DFT results

| formula | space group | theory | remark | result | lab value |
|---|---|---|---|---|---|
| Al₅Mn₂Nb | No. 139 | DFT (r2SCAN) | - | Nb 4d partial density of states at the Fermi level per eV per Nb atom 0.76; Mn 3d partial density of states at the Fermi level per eV per Mn atom 0.71; Al 3p partial density of states at the Fermi level per eV per Al atom 0.14 | - |
| Cs2TlV3F12 | P-1 | r2SCAN+U | - | ΔE_hull 0.0 meV per atom; theoretical density 4.57 g/cm^3; ΔE_f with SOC -3.084 eV atom⁻¹ | - |
| CuPd₆Mo | No. 123 | DFT (r2SCAN) | - | ρλ along the worst axis 18.6 ×10⁻¹⁶ Ω m² | - |
| Al₂Ce₃I₂ | No. 12 | r2SCAN+rVV10 | - | mean net atomic charge of Ce from Bader analysis 1.22 e; mean net atomic charge of Al from Bader analysis -1.05 e; mean net atomic charge of I from Bader analysis -0.77 e | - |
| ErCsP₄O₁₂ | No. 14 | DFT (r2SCAN) | - | DOS effective mass m_d* of the conduction band 0.51 m_e; conduction band effective density of states N_c at 300 K 9.2e+18 per cm³; splitting between the lowest and second-lowest conduction bands 0.60 eV; m_h* 29 m_e; density of states effective mass of holes 14 m_e; N_v at 300 K 1.3e+21 per cm³ | - |
| Co₂NaF₅ | No. 63 | hybrid DFT (HSE06) | - | size of the largest magnetic moment inside any cobalt atomic sphere 2.63 Bohr magnetons | - |
| La₈PSe₄S₃ | No. 166 | r2SCAN+rVV10 | - | mean net atomic charge of La from Bader analysis 1.57 e; mean net atomic charge of P from Bader analysis -1.94 e; mean net atomic charge of Se from Bader analysis -1.46 e; mean net atomic charge of S from Bader analysis -1.60 e | - |
| Re₄V₅ | No. 139 | DFT (r2SCAN) | - | bare conduction-electron plasma energy E_p 5.76 eV; lowest principal unscreened plasma frequency 5.61 eV; lowest plasmon frequency 15.93 eV; solar absorptivity of the opaque material 39 %; VLT (10 nm film) 17 %; bandwidth of hyperbolic dispersion 0.00 eV | - |
| Zn₁₁MgY | No. 12 | DFT (r2SCAN) | - | shear elastic modulus 55.9 GPa; elastic modulus 137 GPa; Poisson ratio 0.23; theoretical density 6.79 g/cm^3; hydrostatic bulk modulus 84.4 GPa; universal elastic anisotropy index 0.39 | - |
| Ir₂RhRuLa₆ | No. 146 | DFT (r2SCAN) | - | bare conduction-electron plasma energy E_p 2.67 eV; lowest principal unscreened plasma frequency 2.51 eV; lowest plasmon frequency 9.96 eV; solar absorptivity of the opaque material 48 %; VLT (10 nm film) 24 %; bandwidth of hyperbolic dispersion 0.00 eV | - |
| RuCoTaMg | No. 216 | DFT (r2SCAN) | - | Ta 5d orbital occupancy per atom 4.0; band center ε_5d − E_F of occupied Ta states -2.82 eV; Co 3d orbital occupancy per atom 7.9; band center ε_3d − E_F of occupied Co states -1.86 eV; Ru 4d orbital occupancy per atom 7.6; band center ε_4d − E_F of occupied Ru states -2.62 eV | - |
| Mn₂F₇ | No. 2 | r2SCAN+U+rVV10 shifted to the HSE06 gap | - | direct absorption onset at α = 1 μm⁻¹ 4.23 eV; theoretical absorption onset relative to the band gap 0.01 eV; direct absorption onset at α = 10 μm⁻¹ 4.26 eV; direct contribution to the absorption coefficient at 589 nm 0.00 per μm; ideal solar cell efficiency for a 0.5 μm thick absorber with direct absorption only 0.0 % | - |
| cubic Ta₂CaO₆ | - | r2SCAN+SOC | - | spin splitting ΔE_VB 0.00 meV; valence-band spin-splitting constant 0.00 eV Å; spin-splitting energy ΔE (CB) 0.00 meV; linear spin-splitting coefficient of the conduction band 0.00 eV Å | - |
| CsCl-type FeSi | - | DFT (r2SCAN) | metallic, and in good metals electrons carry most of the heat | electronic thermal conductivity LσT at 300 K (Wiedemann–Franz) 59 W m-1 K-1; Pugh ratio (K/G) 1.97; compressional wave velocity 8.16 km/s; shear sound velocity 4.49 km/s; average sound velocity 5.00 km/s; Debye temp. 688 K; κ_min 2.0 W m-1 K-1 | FeSi (P213): Debye temperature 690 K (from elastic constants, ultrasonic elastic constants) |
| Zn₃Mg₅Sr₂ | No. 36 | DFT (r2SCAN) | - | ρλ along the worst axis 36.7 ×10⁻¹⁶ Ω m² | - |
| C₆H₁₅CdN₉O₃ | No. 9 | r2SCAN+rVV10 | - | effective electron mass at 5° to the c direction 11 m_e; b-axis electron effective mass 11 m_e; electron eff. mass (5° off the (100) normal) 14 m_e | - |
| P₂O₃ | No. 4 | r2SCAN+rVV10 | - | density of states effective mass of holes 1.2 m_e; N_v at 300 K 3.1e+19 per cm³; ΔE(VB1–VB2) 0.48 eV | - |
| Zn₄PtSc | No. 191 | DFT (r2SCAN) | - | EFG tensor eigenvalue V_zz for Sc -4.98 ×10²¹ V/m²; scandium electric field gradient (EFG) asymmetry parameter 0.00; modulus of the scandium nuclear quadrupole coupling e²Qq/h 26.5 MHz; position of the highest-frequency peak in the scandium NQR spectrum 5.68 MHz; EFG tensor eigenvalue V_zz for Zn 3.72 ×10²¹ V/m²; zinc electric field gradient (EFG) asymmetry parameter 0.00 | - |
| Mg₂CaI₆ | No. 12 | r2SCAN+rVV10 | - | atomic volume 36.4 Å3/atom | - |
| ZrTi4N | C2/c | DFT (r2SCAN) | - | EFG tensor eigenvalue V_zz for Zr 5.14 ×10²¹ V/m²; zirconium electric field gradient (EFG) asymmetry parameter 0.24; modulus of the zirconium nuclear quadrupole coupling e²Qq/h 21.9 MHz; position of the highest-frequency peak in the zirconium NQR spectrum 6.49 MHz; EFG tensor eigenvalue V_zz for N -0.34 ×10²¹ V/m²; nitrogen electric field gradient (EFG) asymmetry parameter 0.49 | - |
| Ru₂BaO₆ | No. 55 | r2SCAN shifted to the HSE06 gap | - | static refractive index n(0) 3.07; electronic part of the relative permittivity (ε_el) 9.42; RI at 589 nm 3.97; optical birefringence (λ → ∞) 0.652; double refraction for 589 nm light 1.291; direct absorption onset at α = 1 μm⁻¹ 1.96 eV | - |
| Rh₃Se₂ | No. 15 | DFT (r2SCAN) | - | enthalpy of formation -0.24 eV atom⁻¹ | - |
| La3Co2Ni7 | R-3m | DFT (r2SCAN) | - | ⟨V_Bader⟩(La) 19.4 Å³; ⟨V_Bader⟩(Co) 12.7 Å³; ⟨V_Bader⟩(Ni) 14.0 Å³ | - |
| AlAg₅Pd₆ | No. 65 | DFT (r2SCAN) | - | bare conduction-electron plasma energy E_p 5.45 eV; lowest principal unscreened plasma frequency 5.36 eV; −ε′/ε″ (633 nm) 0.52; solar absorptivity of the opaque material 36 %; VLT (10 nm film) 29 %; bandwidth of hyperbolic dispersion 0.00 eV | - |